formula, symmetry, case, theory, calculated band gap [eV], lab value
K2NaAlF6, "Fm-3m, no. 225", -0.75% equibiaxial strain in (111), PBE, 6.91, -
NaAgB2Se4, "I422, no. 97", -, HSE06@PBE, 1.58, -
ordered Si1.5Ge0.5C, "Cm, no. 8", -2.4% equibiaxial strain in (001), PBE, 0.00, -
zinc-blende CdTe, F-43m, -1% uniaxial strain along [001], r²SCAN, 1.13, "unstrained CdTe (F-43m): band gap 1.4 eV (298 K, direct)"
Ba2RuSnO6, "C2/m, no. 12", lattice fixed to that of Sr2RuSnO6, r²SCAN, 0.00, -
ordered Ba0.5Sr0.5ZrO3, "Pmm2, no. 25", -0.75% equibiaxial strain in (001), PBEsol, 3.25, -
CaMg7Ge4, "P-43m, no. 215", -, HSEsol, 0.76, -
GeSiN2O, "Cc, no. 9", -, r²SCAN, 4.51, -
anatase (TiO2), -, "(100) plane strained biaxially by +3%, remaining dimensions unchanged", LDA+U, 2.58, "unstrained TiO2 (anatase, I41/amd): band gap 3.2 eV (bulk)"
ordered InP0.4As0.6, "Imm2, no. 44", +1.5% equibiaxial strain in (010), HSE06, 0.53, "InP0.4As0.6 (alloy, F-43m): band gap 0.79 eV (film, 77 K, photoluminescence)"
ordered GeZr0.5Ti0.5O3, "P4/mmm, no. 123", 2 GPa, PBEsol, 1.12, -
Ga6P2AsSb3, "P3m1, no. 156", under +3% shear between [0001] and [11-20], LDA, 0.00, -
InGaO3, "R3c, no. 161", -, PBEsol, 1.67, "InGaO3 (β-Ga2O3 type, C2/m): band gap 3.3 eV (approximate)"
NaLiNb2O6, R3, at 12 GPa, RPBE, 3.25, -
ordered ScIn0.5Ga0.5O3, "P-3m1, no. 164", -, HSE06, 3.76, -
ordered Sn0.75Ge0.25O, "Cm, no. 8", -, LDA, 1.27, -